Calculated properties

CIn$_{2}$S in P3m1, #156, ε$_{biax}$ = +1% in the (0001) plane / HSE06 hybrid DFT / calculated energy gap 0.46 eV
germanium selenide, two-dimensional (2D) nanosheet, uniaxial strain ε$_{yy}$ = +0.8%, y in-plane and ⊥ shortest lattice vector / DFT (PBEsol) / calculated minimum direct band gap 2.417 eV
MgCuO2 in P-6m2 / SevenNet-0 (machine-learned potential) (remark: without LO-TO splitting) / highest Γ-point phonon frequency 507 cm^-1
Al$_{5}$As$_{3}$GaSb$_{3}$ in Pm, #6, uniaxial [001] strain of +1.5%, laterally clamped / DFT (PBEsol) / strain energy per atom 2.081 meV/atom / stress along the uniaxial loading direction (positive for tension) 1.739 GPa
CoCu$_{2}$Ni in Pmm2, #25 / EAM (force field) / bulk modulus K 132 GPa
C$_{2}$VZr in R-3m, #166 / PET-OMAD-S (machine-learned potential) / lowest zone-center optical phonon frequency (negative if imaginary) 187.2 cm^-1
SrCo2B2O6 in I-42m / PBE+U / net magnetic moment μ 0.00 μB per atom
CuPt-ordered GaInSb$_{2}$, +2% uniaxial strain parallel to [11-20] / PET-OMat-S (machine-learned potential) / mean atomic volume 33.6 A^3/atom
tellurium monoiodide, two-dimensional (2D) nanosheet / DFT (PBEsol) / average electron effective mass 0.20 m_0
zirconium silicate in F-43m, #216, fixed TiSiO$_{4}$ cell / MACE-MPA-0 (machine-learned potential) (remark: without LO-TO splitting) / highest Γ-point phonon frequency 1230 cm^-1; vs experimental value: unstrained ZrSiO4 (zircon, tetragonal, I41/amd): highest zone-centre phonon 1008 cm⁻¹ (Raman spectroscopy)
ReSSe in R3m, #160 / optB88-vdW / lowest zone-center optical phonon frequency (negative if imaginary) 159.6 cm^-1
MoN$_{2}$Nb in P6$_{3}$/mmc, #194, ε$_{biax}$ = -3% in the (0001) plane / DFT (PBE) / ε$_{⊥}$ (normal to the (0001) plane) 1.423 %
Hf2RuTiO8 in C222 / DFT (PBEsol) / formation energy -2.68 eV atom⁻¹
B$_{8}$N$_{7}$P in Fmm2, #42 / rev-vdW-DF2 / mean atomic volume 9.8 A^3/atom
CoNi$_{3}$O$_{4}$ in Cmmm, #65 / rigid-ion Morse (force field) / mean atomic volume 9.3 A^3/atom
Bi$_{2}$Hf$_{4}$LiNaO$_{12}$ in Pm, #6 / r2SCAN meta-GGA / Bi-site bond length averaged over the 8 nearest neighbours 2.520 Å
MoS$_{2}$Te$_{2}$W in P-6m2, #187 / r2SCAN+rVV10 / formation energy -0.48 eV atom⁻¹
Ge$_{2}$NiRu in P4/mmm, #123, ε$_{biax}$ = +3% in the (001) plane / DFT (PBE) / lowest zone-center optical phonon frequency (negative if imaginary) 86.83 cm^-1
rock-salt calcium oxide in Fm-3m, #225, ε$_{biax}$ = +2% in the (001) plane / PBEsol+D4 / strain energy per atom 8.161 meV/atom / average in-plane stress (tensile positive) 4.649 GPa
C$_{7}$Si$_{6}$Sn in R3m, #160 / LAK / average electron effective mass 0.41 m_0
AlN$_{4}$ScY$_{2}$ in Cm, #8 / PET-OMAD-S+D3(BJ) (machine-learned potential) (remark: without LO-TO splitting) / highest Γ-point phonon frequency 647 cm^-1
greenockite (cadmium sulfide), ε$_{biax}$ = -0.8% in the (0001) plane / HSE06 hybrid DFT / calculated minimum direct band gap 1.920 eV; vs experimental value: unstrained CdS (P63mc): band gap 2.4 eV (295 K)
CdF$_{4}$Zn in Cmmm, #65 / DFT (PBEsol) / a 6.954 Å / b lattice parameter 7.005 Å / cell parameter along the c axis 3.301 Å / ρ 5.242 g/cm3 / mean nearest-neighbor separation 2.062 Å / shortest center-to-vertex distance in the F coordination polyhedron 1.993 Å
AlIn$_{2}$N$_{6}$Sc$_{3}$ in P3m1, #156, ε$_{biax}$ = +0.75% in the (0001) plane / DFT (PBEsol) / mean atomic volume 11.3 A^3/atom
Cd2ScAl3O8 in R-3m / MACE-MPA-0 (machine-learned potential) / VRH shear modulus G 64.57 GPa / Hill-averaged Young's modulus 170.7 GPa / elastic stiffness coefficient c$_{11}$ 252.1 GPa / elastic stiffness coefficient c$_{12}$ 101.4 GPa / elastic stiffness coefficient c$_{13}$ 99.68 GPa / elastic stiffness coefficient c$_{33}$ 342.4 GPa
NbO$_{6}$ScSr$_{2}$ in P4/mmm, #123 / MACE-MPA-0 (machine-learned potential) (remark: without LO-TO splitting) / highest Γ-point phonon frequency 793 cm^-1
Ga$_{2}$InN$_{3}$ in Cm, #8, ε$_{biax}$ = -1% in the (100) plane / DFT (PBE) / average electron effective mass 0.08 m_0
Mo2SeS3, sheet / GLLB-SC / average electron effective mass 0.46 m_0
MoSe$_{9}$W$_{2}$ in Cmmm, #65 / PET-MAD-S 1.6 (machine-learned potential) / bulk modulus K 64 GPa
AgCsF$_{2}$ in R-3m, #166 / PET-MAD-S 1.6 (machine-learned potential) / elastic stiffness coefficient c$_{44}$ 13.50 GPa / VRH Poisson's ratio 0.404 / polycrystalline longitudinal sound velocity 3.113 km/s / S-wave velocity of the polycrystalline material 1.247 km/s / elastic Debye temperature θ$_{D}$ 156.1 K
Al$_{3}$B$_{5}$N$_{8}$ in P3m1, #156 / r2SCAN+D3(BJ)-ATM / DOS within ~0.4 eV of E$_{F}$ 0.155 states/eV per atom
Mg$_{2}$SSe in P3m1, #156 / DFT (PBE) (remark: without LO-TO splitting) / highest Γ-point phonon frequency 365 cm^-1